Tm2Pd2Pb (P4/mbm): theory against experiment

Volume: calculated: r2SCAN 21.45 Å³/atom; PBE 22.08 Å³/atom | lab: 21.30 Å³/atom (diffraction)